First-principles data

Formula; Space group; Case; experimental value; Method; Cell volume per atom [A^3/atom]
Mo3W2Nb3; Immm, No. 71; +2% biaxial strain in the (001) plane; -; GGA-PBEsol; 16.5
rock-salt VN; -; -; volume 8.79 Å³/atom (diffraction); MACE-MPA-0 (machine-learned potential); 8.4